{"compound": "orthorhombic MnZnTiO₄", "space_group": "Imma", "method": "DFT (PBE)", "formation energy [eV per atom]": -2.09}
{"compound": "hexagonal Ni₂PI", "space_group": "P6̄m2", "method": "DFT (PBE)", "formation energy [eV per atom]": -0.04}
{"compound": "GeTe", "space_group": "P63mc", "method": "DFT-LDA", "formation energy [eV per atom]": 0.10, "experiment": "GeTe (R3m): formation enthalpy = -49.5 kJ/mol, or -0.2565 eV/atom (powder, 298 K)"}
{"compound": "cubic Re₂CoSi", "space_group": "F4̄3m", "method": "RPBE", "formation energy [eV per atom]": 0.07}
{"compound": "rock salt MgTe", "system": "started as P3221", "method": "PET-OMat-S (machine-learned potential)", "formation energy [eV per atom]": -0.82, "experiment": "MgTe (P63mc): formation enthalpy = -208 kJ/mol, or -1.08 eV/atom (powder, tabulated experimental enthalpy)"}
{"compound": "orthorhombic CdBeZn₂Se₂Te₂", "space_group": "Cmm2", "method": "DFT (PBE)", "formation energy [eV per atom]": -0.51}
{"compound": "orthorhombic TiW₂", "space_group": "Fmmm", "method": "revPBE", "remark": "doubtful: it includes the strain energy of another functional's geometry", "formation energy [eV per atom]": 0.01}
{"compound": "cubic Ag₂S", "space_group": "Fm3̄m", "method": "DFT (PBEsol)", "formation energy [eV per atom]": 0.02, "experiment": "Ag2S (α): formation enthalpy = -31.8 kJ/mol (298 K)"}
{"compound": "NaTl-type LiCd", "space_group": "Fd-3m", "method": "r2SCAN meta-GGA", "formation energy [eV per atom]": -0.28}
{"compound": "orthorhombic ordered NaCl₀.₆Br₀.₄", "space_group": "Immm", "method": "DFT (PBE)", "remark": "doubtful: it includes the strain energy of another functional's geometry", "formation energy [eV per atom]": -1.76}
{"compound": "LiTaO3", "space_group": "C2/c", "method": "MACE-MPA-0 (machine-learned potential)", "formation energy [eV per atom]": -2.83, "experiment": "LiTaO3 (hexagonal, R3c): formation enthalpy = -1419.2 kJ/mol (298 K)"}
{"compound": "hexagonal Hf₂P", "space_group": "P6̄2m", "method": "AM05", "remark": "doubtful: it includes the strain energy of another functional's geometry", "formation energy [eV per atom]": -1.02}
{"compound": "orthorhombic CoAuB₂", "space_group": "Amm2", "method": "MACE-MPA-0 (machine-learned potential)", "formation energy [eV per atom]": 0.27}
{"compound": "cubic Mn₄Zn₃Pd", "space_group": "Im3̄m", "method": "r2SCAN meta-GGA", "remark": "doubtful: it includes the strain energy of another functional's geometry", "formation energy [eV per atom]": -0.10}
{"compound": "tetragonal Gd₃EuB₂₄", "space_group": "P4/mmm", "method": "PBE+U", "formation energy [eV per atom]": -0.43}
{"compound": "HfNb2O6", "space_group": "C222", "method": "rev-vdW-DF2", "remark": "doubtful: it includes the strain energy of another functional's geometry", "formation energy [eV per atom]": -2.66}
{"compound": "tetragonal rutile SnO₂", "system": "started as Imma", "method": "r2SCAN meta-GGA", "formation energy [eV per atom]": -1.87, "experiment": "formation enthalpy = -577.6 kJ/mol, or -1.995 eV/atom (tetragonal, 298.15 K)"}
{"compound": "SbFe7O12", "space_group": "Cm", "method": "PBE+U", "formation energy [eV per atom]": -1.59}
{"compound": "tetragonal ordered PbSe₀.₅S₀.₅", "space_group": "P4/mmm", "method": "PET-OMat-S (machine-learned potential)", "formation energy [eV per atom]": -0.55}
{"compound": "cubic In₂O", "space_group": "Pn3̄m", "method": "MACE-MPA-0 (machine-learned potential)", "formation energy [eV per atom]": -0.54}
{"compound": "tetragonal Pb₃Hg₃S₂Se₄", "space_group": "P4mm", "method": "DFT-LDA", "remark": "doubtful: it includes the strain energy of another functional's geometry", "formation energy [eV per atom]": -0.30}
{"compound": "Co3Ni4Cu", "space_group": "P3m1", "method": "DFT (PBEsol)", "formation energy [eV per atom]": 0.03}
{"compound": "rock-salt TiN", "space_group": "Fm-3m", "method": "revTPSS", "formation energy [eV per atom]": -1.80, "experiment": "formation enthalpy = -337.9 kJ/mol (fcc metal lattice, 298 K)"}
{"compound": "orthorhombic ordered SrZr₀.₅Ti₀.₅O₃", "space_group": "Pmm2", "method": "DFT (PBE)", "remark": "doubtful: it includes the strain energy of another functional's geometry", "formation energy [eV per atom]": -3.17}
{"compound": "trigonal HfMo₅N₆", "space_group": "P3̄1m", "method": "DFT (PBE)", "remark": "doubtful", "formation energy [eV per atom]": -0.55}
{"compound": "orthorhombic RbFeInF₆", "space_group": "Imma", "method": "PBE+U", "formation energy [eV per atom]": -2.83}
{"compound": "mullite-type Bi₂Fe₂Al₂O₉", "method": "PBE+U", "formation energy [eV per atom]": -2.27}
{"compound": "trigonal Ga₈N₅P₃", "space_group": "P3m1", "method": "DFT (PBE)", "formation energy [eV per atom]": -0.22}
{"compound": "tetragonal PdRu", "space_group": "P4/mmm", "method": "DFT (PBEsol)", "formation energy [eV per atom]": 0.26}
{"compound": "rhombohedral BiAl₃O₆", "space_group": "R3", "method": "DFT (PBEsol)", "remark": "doubtful: it includes the strain energy of another functional's geometry", "formation energy [eV per atom]": -2.55}
{"compound": "orthorhombic Ag₄AuCuSn₂", "space_group": "Amm2", "method": "DFT (PBEsol)", "formation energy [eV per atom]": -0.03}
{"compound": "tetragonal ordered Zr₀.₅Ti₀.₅O₂", "space_group": "I4̄m2", "method": "DFT-LDA", "formation energy [eV per atom]": -3.58, "experiment": "ZrTiO4 (Pbcn): formation enthalpy = -2024.1 kJ/mol (298 K)"}